* A15 V3Sn (space group Pm-3n): DFT (LDA) volume 14.3 Å³/atom; vs experiment: volume = 15.44 Å³/atom (diffraction)
* wurtzite ZnS (space group P63mc), +1.2% shear strain between [1-100] and [11-20]: hybrid DFT (HSE06) mean electron mass 0.20 m_e; vs experiment: unstrained ZnS (P63mc): electron mass = 0.28 m_e (experimental value quoted from Madelung's 1992 compilation)